Computed values

Crystal, Symmetry, System, Theory, Remark, Result, lab value
TaMoN2, P-3m1, -, SevenNet-l3i5 (machine-learned potential), -, formation enthalpy -0.5 eV/atom, -
TiV₄Si₃, I4/mcm, "+3% biaxial strain in (001), no Poisson relaxation", DFT (LDA), "doubtful: the average over energy may be far from the value at the Fermi level itself, and can even change the other way", density of states N(E) averaged over approximately E_F ± 0.4 eV 0.886 states/eV per atom, -
rock salt CsF, Fm3̄m, -, PET-MAD-S 1.6 (machine-learned potential), -, volume 27 Å^3/atom, volume 27.11 Å³/atom (diffraction)
BaSrTi₂O₆, P4/mmm, -, DFT-PBE, -, calculated E_g (direct) 2.084 eV, "BaSrTi2O6 (alloy, Pm-3m): smallest direct gap 3.96 eV (film, optical transmittance)"
ErNbS₄, I4̄m2, -, MACE-MPA-0 (machine-learned potential), -, volume 26 Å^3/atom, -
InSb₂AlN₄, P3m1, -, DFT-PBE, doubtful, lattice constant c 13.21 Å; average distance from the Sb site to its 4 nearest neighbors 2.372 Å, -
wurtzite BeO, P63mc, +3.6% biaxial strain in the (0001) plane, hybrid DFT (HSE06), -, calculated E_g (direct) 8.575 eV, unstrained BeO (P63mc): band gap 10.5 eV
Sr₂TaSnO₆, Fm3̄m, -, MACE-MPA-0 (machine-learned potential), -, volume 14 Å^3/atom, -